Calculated properties

1. Ge2Sb2TeSe2S2 [No. 164]: HSE06+D3 theoretical band gap 0.87 eV
2. Ca2FeOsO6 (calcium iron osmium oxide) [No. 8]: r2SCAN+U largest atomic moment 3.86 μB, magnetisation 0.00 T, lead of parallel spins over the best other order -184 meV per magnetic atom
3. Sc2O2S [No. 164]: r2SCAN meta-GGA volume 13.5 Å³ per atom [measured: Sc2O2S (P63/mmc): volume 13.43 Å³/atom (diffraction)]
4. Ti5Ge3 [I4/mcm]: r2SCAN meta-GGA volume 15.9 Å³ per atom [measured: Ti5Ge3 (P63/mcm): volume 16.06 Å³/atom (diffraction)]
5. β-InSe: r2SCAN+rVV10 bulk modulus 28 GPa [measured: InSe (3-layer polytype, R3m): bulk modulus 35 GPa (ultrasonic measurement)]
6. Cu2CdPtO4 (copper cadmium platinum oxide) [No. 65]: r2SCAN+U largest atomic moment 0.60 μB, magnetisation 0.00 T, lead of parallel spins over the best other order -25 meV per magnetic atom
7. MnFeNi2B4 (manganese iron nickel boride) [No. 44]: r2SCAN meta-GGA shear modulus 156 GPa, Young's modulus 390 GPa
8. CeTh4O10 (cerium thorium oxide) [No. 139]: HSE06 hybrid DFT theoretical band gap 3.45 eV